We ran DFT-LDA on YCuP2Se6 [P-31c, trigonal] and found that its computed smallest direct gap is 0.866 eV.
When Mg2ZnAl2 intermetallic [P2/m, monoclinic] is calculated with DFT (PBEsol) (remark: doubtful: the k-mesh, or the interpolation on it, may be too coarse), the lattice constant a is 4.573 Å, the lattice constant b is 2.905 Å, the lattice constant c is 7.177 Å and the β of the conventional cell is 107.7 °.
When Pd2Co3Pt2Ni intermetallic [I-4m2, tetragonal] (on the lattice of Fe2Co3Pt2Ni) is calculated with HSE06 hybrid DFT, the computed band gap is 0.0 eV.
We ran PET-OMat-S (machine-learned potential) on NbNiPd intermetallic [Pmmn, orthorhombic] and found that its volume is 15 Å³ per atom.
When C2H4N2S2 [P21/c] (at 4 GPa) is calculated with DFT-LDA (remark: doubtful), the hole mass (harmonic mean over directions) is 2.133 m_e.
When TaPd6Sb (tantalum palladium antimonide) [P4/mmm, tetragonal] is calculated with PBEsol+DMFT, the largest lasting moment of a d shell in the paramagnet is 0.033 μB, the largest instantaneous moment of a d shell is 0.751 μB and the mass enhancement of the quasiparticles is 1.026.
We ran r2SCAN meta-GGA on cubic TiS2 (-1% biaxial strain in the (110) plane) and found that its volume is 19 Å³ per atom. Experiment gives unstrained TiS2 (C2/m) a volume of 39.12 Å³/atom (diffraction).
We ran WC on TaMo2S4 [C2/m] and found that its density of states within about 0.2 eV of the Fermi level is 0.380 states/eV per atom.
We ran DFT-LDA on Al3SbO7 [R3m, rhombohedral] (on the lattice of Al3PO7) and found that its hole mass (harmonic mean over directions) is 2.030 m_e.
We ran vdW-DF-C09 on Co2BiAsS2 [P21] and found that its hole mass (harmonic mean over directions) is 0.516 m_e.
We ran DFT (PBEsol) on Ag6GeSO8 [I4_1/amd, tetragonal] and found that its volume is 14 Å³ per atom. Measurements on it find a volume of 14.42 Å³/atom (diffraction).
When CuF3 (copper fluoride) [C2/m, monoclinic] is calculated with PBEsol+D3(BJ), the net magnetic moment is 0.5 μB per atom.